Computed values

ZrTaAg (No. 129) by DFT (r2SCAN) -> cell volume per atom 19.2 A^3/atom
ScIn4N5 (No. 119) by MS0 -> cell volume per atom 15.5 A^3/atom
RuPt2Au (P4/mmm) by LAK -> cell volume per atom 16.3 A^3/atom
Rh3Cu6InSn2 (No. 12) by optPBE-vdW -> cell volume per atom 14.9 A^3/atom
MnP-type nickel monosilicide by AM05 -> cell volume per atom 11.7 A^3/atom; vs experiment: volume = 12.10 Å³/atom (diffraction)
TiPtAl (No. 194) by PET-MAD-S 1.6 (machine-learned potential) -> cell volume per atom 15.2 A^3/atom
TiPdPtAu (No. 119) by DFT (PBEsol) -> cell volume per atom 15.2 A^3/atom
RhPt3Zn4 (No. 123) by hybrid DFT (HSE06) -> cell volume per atom 14.0 A^3/atom
Bi2O2Se (bismuth oxyselenide) (No. 139), at 5 GPa by OFR2 -> cell volume per atom 17.4 A^3/atom; vs experiment: Bi2O2Se (I4/mmm) at ambient pressure: volume = 18.49 Å³/atom (diffraction)
InAl2P2As (No. 8) by DFT (PBEsol) -> cell volume per atom 22.8 A^3/atom
hawleyite (cadmium(II) sulfide), -2% uniaxial strain along [110] by DFT (PBEsol) -> cell volume per atom 24.7 A^3/atom; vs experiment: unstrained CdS (F-43m): volume = 24.81 Å³/atom (diffraction)
1T-tantalum(IV) sulfide (No. 164), +2.4% uniaxial strain along [11-20] by r²SCAN+D3(BJ) -> cell volume per atom 19.6 A^3/atom; vs experiment: unstrained TaS2 (Fmm2): volume = 35.06 Å³/atom (diffraction)
CaAl2Se4 (I422) by r²SCAN+D3(BJ)-ATM -> cell volume per atom 24.8 A^3/atom
MgSbO2F (P21/m), -2% uniaxial strain along [001] by r²SCAN+rVV10+SOC -> cell volume per atom 13.0 A^3/atom
Ba3PbSbSe2Br (No. 71) by hybrid DFT (HSE06) -> cell volume per atom 37.4 A^3/atom
Cs2TeCl4I2 (No. 139), at 4.5 GPa by r²SCAN+rVV10 -> cell volume per atom 30.2 A^3/atom
Ga3AlP2Sb2 (No. 156), +2% uniaxial strain along [11-20] by hybrid DFT (HSE06) -> cell volume per atom 24.9 A^3/atom
ScZn2SbS5O (No. 1) by r²SCAN+rVV10 -> cell volume per atom 18.5 A^3/atom
PdGa (No. 221) by r²SCAN+rVV10 -> cell volume per atom 14.5 A^3/atom; vs experiment: PdGa (P213): volume = 14.68 Å³/atom (295 K, diffraction)
W3Mn (No. 225) by hybrid DFT (HSE06) -> cell volume per atom 15.4 A^3/atom
Ti6InGa (No. 187) by MACE-MPA-0 (machine-learned potential) -> cell volume per atom 17.3 A^3/atom
Nb3Te (No. 223) by DFT (PBEsol) -> cell volume per atom 17.8 A^3/atom
NiSi2P3 (No. 44), +3% uniaxial strain along [100] by hybrid DFT (HSE06) -> cell volume per atom 17.3 A^3/atom
Ba5P4 (No. 64) by PET-OMAD-S (machine-learned potential) -> cell volume per atom 31.5 A^3/atom; vs experiment: Ba5P4 (Pnma): volume = 32.10 Å³/atom (diffraction)
Sc4HfTiIn6 (No. 139) by hybrid DFT (HSE06) (remark: doubtful) -> cell volume per atom 21.7 A^3/atom
HgO (mercury oxide) (No. 154) by r²SCAN+D3(BJ) -> cell volume per atom 16.3 A^3/atom; vs experiment: HgO (Imm2): volume = 16.13 Å³/atom (diffraction)
BaMgAu2V2O8 (No. 147) by r²SCAN+D3(BJ)-ATM -> cell volume per atom 13.6 A^3/atom
HfZr3Pt2 (P4mm) by DFT (r2SCAN) -> cell volume per atom 19.8 A^3/atom
SrZnInSi2 (No. 44) by N12 -> cell volume per atom 20.4 A^3/atom
Ca2BiCl (No. 166) by hybrid DFT (HSE06) -> cell volume per atom 31.5 A^3/atom
CuAl2AsSe2 (No. 119) by DFT (r2SCAN) -> cell volume per atom 22.0 A^3/atom
Rh3Hg2Sb (No. 164) by hybrid DFT (HSE06) -> cell volume per atom 16.6 A^3/atom